DFT results

## MgZrIrAl [F-43m, No. 216]
HSE06 results
remark: without LO-TO splitting
highest zone-center phonon frequency: 341 cm⁻¹

## Sr2GeO4 [P2_1/m, No. 11], at 2 gigapascals
r²SCANh results
calculated band gap: 5.4 eV

## Zr3CuAu2Ga3Sn3 [P-1, No. 2], biaxially strained by -3% in the (010) plane
MS-PBEl results
density of states within about 0.4 eV of the Fermi level: 0.406 states/eV per atom

## CaZrCl6 [Fm-3m, No. 225]
HSE06 results
calculated smallest direct gap: 4.560 eV

## YPtNi [Imma, No. 74]
LDA (VWN) results
remark: doubtful: the average over energy may be far from the value at the Fermi level itself, and can even change the other way
density of states within about 0.2 eV of the Fermi level: 0.554 states/eV per atom

## NiSc2SiO6 [R-3, No. 148]
PET-OMat-S (machine-learned potential) results
shear modulus (Hill average): 71.77 GPa
Young's modulus (Hill average): 185.9 GPa
elastic constant C11: 303.5 GPa
elastic constant C12: 157.2 GPa
elastic constant C13: 63.71 GPa
elastic constant C33: 228.3 GPa

## Cd3HgZn2Te6 [Cm, No. 8], biaxially strained by +2% in the (100) plane
Stillinger-Weber (force field) results
volume: 33 Å³ per atom

## KCdF2Br [P4/mmm, No. 123]
LDA results
volume: 21 Å³ per atom

## YSc5AlN7 [R3m], -2% uniaxial strain along [1-100]
MACE-MPA-0 (machine-learned potential) results
lowest optical phonon at the zone centre (negative if imaginary): 85.23 cm⁻¹

## K2NiF4-type Ca2SiO4
PET-OMAD-S+D3(BJ) (machine-learned potential) results
volume: 10 Å³ per atom
expt.: Ca2SiO4 (P21/c): volume = 12.33 Å³/atom (diffraction)

## In8SnPb [C2/m, No. 12], biaxially strained by -2.4% in the (010) plane
HSE12s results
remark: doubtful: the k-mesh, or the interpolation on it, may be too coarse
energy relative to the unstrained cell: 4.830 meV/atom

## CaLa3Pd2Zn4 [C2, No. 5]
r2SCAN results
formation energy: -0.5 eV per atom